DFT results

PET-MAD-S 1.6 (machine-learned potential) run on As1 In5 P1 Sb3 (R3m) (remark: without LO-TO splitting) finished: ω_max(Γ) = 301 cm-1
DFT (PBEsol) run on Cr3 Fe3 Ge2 (Amm2) finished: magnetic moment per atom = 0.77 μB/atom
PET-OMat-S (machine-learned potential) run on Ag2 Co1 Cu5 (P3m1), uniaxial [11̄00] strain of -0.75% finished: mean atomic volume = 13.3 Å3/atom
PBE+U run on NaSr4V3O12 (Im-3m) finished: magnetic moment per atom = 0.00 μB/atom
MACE-MPA-0 (machine-learned potential) run on Ag1 Cu1 Sn1 (P3m1) finished: formation enthalpy = 0.16 eV atom⁻¹
DFT-LDA run on Hf3ZrN2 (Cc) finished: average DOS within approximately ±0.4 eV of the Fermi level = 0.452 states/eV per atom
DFT (r2SCAN) run on Ir1 Pd1 Ru1 Si6 (P3m1) finished: calculated energy gap = 0.00 eV
DFT-LDA run on Cd2 Sb2 Sr1 (P3̄m1) finished: calculated energy gap = 0.00 eV
DFT (r2SCAN) run on Mg1 Mn1 O1 S1 (Cm) finished: calculated energy gap = 0.98 eV
PET-OMat-S (machine-learned potential) run on Ba1 I1 K3 Se2 (P4/mmm) finished: mean atomic volume = 44.3 Å3/atom
DFT (r2SCAN) run on Al1 Co2 O4 (Fd3̄m) finished: highest spin moment of any atom = 2.829 μB
PET-MAD-S 1.6 (machine-learned potential) run on Be1 Se1 Te1 Zn1 (P3m1) finished: lowest optical phonon frequency at Γ (imaginary shown as negative) = 67.42 cm-1
r²SCAN+rVV10 run on Cl1 N1 Zn2 (R3m), biaxial ε∥ = +2%, (0001) plane finished: calculated minimum direct band gap = 0.335 eV [experiment: unstrained Cl1 N1 Zn2 (Pna21): band gap 3.21 eV]
DFT (PBEsol) run on rock-salt lanthanum monoselenide (Fm3̄m) finished: mean atomic volume = 27.3 Å3/atom [experiment: volume 27.65 Å³/atom (diffraction)]
PET-OMat-S+D3(BJ) (machine-learned potential) run on silicon(IV) selenide (P3₁21) finished: lowest optical phonon frequency at Γ (imaginary shown as negative) = 43.10 cm-1
DFT (PBE) run on Ba1 O6 Ru1 Sr1 Ti1 (P4mm), biaxial ε∥ = -1.5%, (110) plane (remark: doubtful) finished: spin polarization P close to the Fermi level = 9.92 %, highest spin moment of any atom = 0.255 μB
PW91 run on B2 TiRu (Pm3̄m) finished: average DOS within approximately ±0.2 eV of the Fermi level = 0.264 states/eV per atom, average Fermi velocity = 6.986 10⁵ m/s
HSE06@PBE run on AlBNAs (R3m) finished: calculated minimum direct band gap = 1.397 eV
DFT (PBE) run on ordered K₀.₅Li₀.₅Te (P6₃/mmc), at p = 0.5 GPa (remark: without LO-TO splitting) finished: ω_max(Γ) = 195 cm-1
PBE+D3(BJ) run on fcc copper finished: mean atomic volume = 11.4 Å3/atom [experiment: volume 11.81 Å³/atom (diffraction)]
DFT-LDA run on ordered Hf₀.₅Ti₀.₅O₂ (P4̄m2), same cell size and shape as HfSnO₄ finished: calculated minimum direct band gap = 2.276 eV
DFT (PBE) run on hafnium germanate (Pc) finished: electron band mass = 0.53 m0
optB88-vdW run on NiCo2B (Pnma), +1.5% biaxial strain in the (001) plane finished: average DOS within approximately ±0.4 eV of the Fermi level = 1.045 states/eV per atom, spin polarization P close to the Fermi level = -50.18 %, highest spin moment of any atom = 1.091 μB
DFT (PBEsol) run on Au2 Mn1 (I4/mmm), biaxial ε∥ = +2.4%, (001) plane finished: lattice parameter along the a axis = 3.419 Å, c-axis length = 8.424 Å, mass density = 15.14 g/cm3, ⟨dNN⟩ = 2.755 Å, shortest Au–neighbor distance in the first coordination shell = 2.743 Å, maximum distance from Au to its first-shell neighbors = 2.840 Å [experiment: unstrained Au2 Mn1 (C11b, I4/mmm): a = 3.359, c = 8.746 Å; unstrained Au2 Mn1 (body-centred tetragonal, I4/mmm): density 15.33 g/cm³ (powder, Debye-Scherrer X-ray diffraction)]
DFT (PBE) run on Ag2 Al1 Ga1 Te4 (I4̄) finished: formation enthalpy = -0.33 eV atom⁻¹
GW (G₀W₀@PBE) run on rock-salt lithium chloride finished: calculated energy gap = 9.10 eV [experiment: band gap 9.5 eV (NaCl structure, approximate value)]
PET-MAD-S 1.6 (machine-learned potential) run on Cu2InGaO4 (P2/m), -3% uniaxial strain along [100] finished: mean atomic volume = 12.0 Å3/atom
DFT (PBEsol) run on As2 Mg4 S1 (P6̄m2), ordered, space group P6̄m2, 50% unlike pairs finished: average DOS within approximately ±0.4 eV of the Fermi level = 0.261 states/eV per atom, total energy minus that of the P6̄m2 configuration in which 100% of pairs are unlike = 111.0 meV per atom
DFT (PBE) run on ThCr2Si2-type Co₂TlS₂ finished: formation enthalpy = -0.35 eV atom⁻¹
SevenNet-0 (machine-learned potential) run on Ca1 O6 Sr1 Ti2 (I4̄2m) finished: lowest optical phonon frequency at Γ (imaginary shown as negative) = -110.1 cm-1
DFT (PBEsol) run on Co2 Cu1 Sn1 (F4̄3m), at p = 1.5 GPa finished: average DOS within approximately ±0.2 eV of the Fermi level = 1.432 states/eV per atom, average Fermi velocity = 2.228 10⁵ m/s, spin polarization P close to the Fermi level = -71.44 %, highest spin moment of any atom = 1.385 μB
MACE-MPA-0 (machine-learned potential) run on Hf1 N5 Nb4 (I4/mmm), uniaxial [001] strain of +1.5% finished: strain energy = 2.631 meV per atom, σ_uniaxial (tensile > 0) = 4.960 GPa